Computed values

Formula & Symmetry & System & Method & Volume [Å³/atom] & experiment \\
\hline
Ta$_{2}$NiSe$_{6}$ & C2/m & - & rVV10 & 22.6 & - \\
In$_{2}$B$_{3}$N$_{3}$P$_{2}$ & I-4m2 & - & PET-OMat-S (machine-learned potential) & 13.5 & - \\
AlCuSiTe$_{4}$ & I-4 & (001) biaxial strain, ε = -1% & hybrid DFT (HSE06) & 29.5 & - \\
Ni$_{5}$Pr & P6/mmm & (0001) biaxial strain, ε = +0.8% & DFT (PBEsol) & 13.1 & unstrained Ni5Pr (P6/mmm): volume = 14.12 Å³/atom (diffraction) \\